DFT results

PBEsol gives Pb6SiGeO2 [P4/mmm] (remark: without LO-TO splitting) a maximum zone-center phonon frequency (no LO-TO splitting) of 365 1/cm.
PBEsol predicts that Ni₅Cu₇ [#156] has an a-axis length of 2.483 Å, a lattice constant c of 24.51 Å, a D_calc of 9.368 g/cm3, an average nearest-neighbor distance of 2.468 Å, a shortest Ni–X distance (X in the first shell) of 2.437 Å and a first-shell Ni bond distance (max.) of 2.497 Å.
LDA gives Mn3Si4 [I4/mmm] (spins ferromagnetic) a magnetic moment of 0.0 μ_B/atom.
rev-vdW-DF2 predicts that Hf₂PtS₄Se₂ [#8] has a heat of formation of -1.2 eV per atom.
revPBE0 gives In5Ga3As8 [Pmm2] (Pmm2 order with 38% unlike pairs) a theoretical Eg (direct) of 1.166 eV.
HSE06+D3 predicts that In₄TeSeS₂ [#1] (Cm-ordered, unlike-pair fraction 50%) has a theoretical band gap Eg of 1.4 eV.
PBEsol predicts that VNbCo₆ [#187] has a D_calc of 9.404 g/cm3, an average nearest-neighbor distance of 2.436 Å, an a-axis length of 5.017 Å, a lattice constant c of 4.029 Å and an avg. NN distance at the Nb site (12 neighbors) of 2.518 Å.
r²SCAN predicts that Fe₂Pd₂Ni₅ [#12] (biaxially strained by +3% in the (010) plane) has a N(E) within ~0.2 eV of EF of 0.700 states/eV per atom, a spin polarization near EF of -61.40 %, a max. atomic spin moment ms of 3.257 μ_B, an elastic strain energy of 11.16 meV per atom and an average in-plane normal stress (+ tensile, − compressive) of 4.590 GPa.
MACE-MPA-0 (machine-learned potential) predicts that La₂Rh₄PdAs₃ [#115] has an atomic volume of 19 A^3/atom.
HSE06 gives ZnSnBi₂ [#123] (remark: doubtful) a N(E) within ~0.2 eV of EF of 0.455 states/eV per atom and a mean Fermi speed of 10.81 10⁵ m/s.
r²SCAN predicts that In₃Te₂ [#166] (external pressure of 1 GPa) has a volume change of -2.717 %.
HSE06+D3 gives CS₂ [#64] (biaxially strained by +1.5% in the (010) plane) an a-axis length of 6.748 Å, a D_calc of 1.407 g/cm3, an average nearest-neighbor distance of 1.542 Å, a shortest C–X distance (X in the first shell) of 1.542 Å and a first-shell C bond distance (max.) of 1.542 Å. When CS2 (Cmce) is measured, a = 6.344, b = 5.524, c = 8.997 Å (single crystal, 143 K, single-crystal X-ray diffraction, on the paper's own axes). When unstrained CS2 (Cmce) is measured, the density is 1.554 g/cm³.
PBEsol predicts that Li2Sn3SiTe6 [C2/m] has a N(E) within ~0.4 eV of EF of 0.358 states/eV per atom.
DD-r2SCANH gives Na₂AlGaS₄ [#5] a theoretical Eg (direct) of 4.715 eV.
PET-OMAD-S (machine-learned potential) predicts that Ca₅PdAg₄ [#123] has a G_VRH of 20.81 GPa, an E_VRH of 53.96 GPa, a C11 of 66.22 GPa, a C12 of 33.78 GPa, a C13 of 33.50 GPa and a C33 of 64.20 GPa.
r²SCAN predicts that TaMo2W3Al2 [C2] has an atomic volume of 16 A^3/atom.